Simulation summary

Crystal; Space group; Case; Method; Remark; Result; experimental value
CaPtGe; #198; Sr-for-Ca substitution, sublattice concentration 1/8; GGA-PBEsol; -; D(E) averaged from about 0.4 eV below to about 0.4 eV above EF 0.322 states/eV per atom; -
Ta2NbRu3; #123; Mn-for-Nb substitution, sublattice concentration 1/4; r²SCAN; -; "D(E) averaged from about 0.4 eV below to about 0.4 eV above EF 0.867 states/eV per atom; spin polarisation in the vicinity of the Fermi level -1.63 %; total magnetic moment per cell 4.771 μB; maximum spin magnetic moment on a single atom 4.002 μB"; -
Cu3AlGa2Te6; #157; -; PBEsol+D3(BJ); -; formation energy from the elements -0.10 eV/atom; -
ZnSnF6; #148; (10-10) face, 7.6 Å slab; r²SCAN; -; EA 5.84 eV; -
YInGeS4; #4; Sc-for-Y substitution, sublattice concentration 1/4; r²SCAN; -; ΔE_sub 0.96 eV; -
InCrO2; #166; Hg-for-In substitution, sublattice concentration 1/7; rMS-RPBEl; doubtful: it includes the strain energy of another functional's geometry; ΔE_sub 0.66 eV; -
Rh2NiAl3; #123; (110) face, 4.2 Å slab; r²SCAN; -; theoretical band gap Eg 0.00 eV; -
Na3ScF6; #14; Ti-for-Sc substitution, sublattice concentration 1/4; BLYP; -; "total magnetic moment per cell 1 μB; maximum spin magnetic moment on a single atom 0.880 μB"; -
HfZr3N2; Cmmm; Sn substituting for Hf, 1 in 4; optB88-vdW; doubtful: it includes the strain energy of another functional's geometry; ΔE_sub 2.80 eV; -
TiPd4; #87; (110) face, 13.1 Å slab; HSE; doubtful: it includes the strain energy of another functional's geometry; γ_surf 1.59 J m⁻²; -
CuIn2AsTe2; I-4m2; neutral Te-on-As antisite, 30-atom cell; r²SCAN; -; "mean outward NN displacement Δr around the defect 0.242 angstrom; largest host-atom relaxation distance 0.242 angstrom"; -
Mo4InGeC2; #187; -; PET-OMat-S (machine-learned potential); -; formation energy from the elements -0.09 eV/atom; -
CaCrMoO6; #8; -; LAK; doubtful: it includes the strain energy of another functional's geometry; formation energy from the elements -2.43 eV/atom; -
InAl5P3As3; #156; -; optB86b-vdW; -; D(E) averaged from about 0.4 eV below to about 0.4 eV above EF 0.255 states/eV per atom; -
Au3Zn; Pm-3m; -; GGA-PBEsol; -; mean atomic volume 16.2 Å³/atom; Au3Zn (Cmce): volume 16.26 Å³/atom (diffraction)
Ta2Pt; #140; (101) face, 12.0 Å slab; r²SCAN; -; D(E) averaged from about 0.2 eV below to about 0.2 eV above EF 0.863 states/eV per atom; -
VAu6Cu; #47; neutral Au-site vacancy (site 2 of 4), 32-atom cell, μi = μi(pure element); N12; doubtful: it includes the strain energy of another functional's geometry; E_form 0.93 eV; -
K2LiInAs2; #64; (110) face, 9.9 Å slab; HSE; -; "mean NN distance 2.843 angstrom; z_max − z_min of the slab's atomic positions 8.376 angstrom; minimum atomic pair distance r_min 2.499 angstrom"; -
K2PdNiH6; P-3m1; -; GGA-PBEsol; -; D(E) averaged from about 0.4 eV below to about 0.4 eV above EF 0.116 states/eV per atom; -
SnGe3Pb5C; #160; -; DFT-LDA; doubtful: it includes the strain energy of another functional's geometry; formation energy from the elements 0.52 eV/atom; -
Bi3AsSe3; #11; Te-for-Se substitution (site 1 of 3), sublattice concentration 1/12; PBEsol+D3(BJ); doubtful: it includes the strain energy of another functional's geometry; ΔE_sub 0.07 eV; -
V2Ni3; #63; (100) face, 12.6 Å slab; MACE-MPA-0 (machine-learned potential); -; γ_surf 2.31 J m⁻²; -
InAlPSb; P1; neutral In vacancy (site 2 of 4), 32-atom cell; r²SCAN; -; "mean outward NN displacement Δr around the defect -0.057 angstrom; largest host-atom relaxation distance 0.415 angstrom"; -
Ga5Al3N4P4; #6; As-for-P substitution (site 2 of 4), sublattice concentration 1/8; SCAN+rVV10; -; theoretical energy gap between occupied and unoccupied states 0.000 eV; -
YInSeS2; #8; -; rev-vdW-DF2; -; mean atomic volume 26.3 Å³/atom; -
SrCaCo4Ga3B; C2; -; MACE-MPA-0 (machine-learned potential); -; bulk modulus K 75 GPa; -
InGa5S6; #156; Ge-for-In substitution, sublattice concentration 1/4; MS-B86bl; doubtful: the moment doesn't fit the electron count, so bands are partly filled on this k-mesh; "total magnetic moment per cell 0.774 μB; maximum spin magnetic moment on a single atom 0.156 μB"; -
CaPd2Sn; -; thin film exposing the (100) face, ≈8-Å-thick layer with the outermost Sn substituted by Pb, indices in the ordered crystal's lattice basis; r²SCAN; -; theoretical band gap Eg 0.00 eV; -
SrYZn2Ga2; C2/m; Ta substituting for Sr, 1 in 4; HSE; -; D(E) averaged from about 0.4 eV below to about 0.4 eV above EF 0.261 states/eV per atom; -
Cd2HgS2Se; #36; (100) face, 6.3 Å slab; HSE; -; EA 3.92 eV; -
SnSTe; #74; (110) face, 11.1 Å slab; HSE; -; valence band maximum below the vacuum level 5.94 eV; -
ZrTi2PdSi4; Pm; -; LAK; -; D(E) averaged from about 0.4 eV below to about 0.4 eV above EF 0.438 states/eV per atom; -